DFT results

## vanadium iron carbide V3Fe3C4 (space group Amm2)
DFT (PBE) results
largest spin moment on one atom: 1.350 μB

## CuO4Se (space group Cmcm)
PBE+U results
largest spin moment on one atom: 0.774 μB
expt.: CuO4Se (Pnma): ordered moment 0.9 μB (for Cu, give or take 0.1, at 7.2 K, by neutron diffraction, on a powder)

## NiAs-type CrSe (space group P63/mmc)
hybrid DFT (HSE06) results
remark: not the ground state
largest spin moment on one atom: 3.943 μB
expt.: ordered moment 2.9 μB (powder, for Cr, in the basal plane, neutron diffraction)

## Co2Cr3MnC4 (space group Cmcm)
DFT (PBE) results
largest spin moment on one atom: 2.670 μB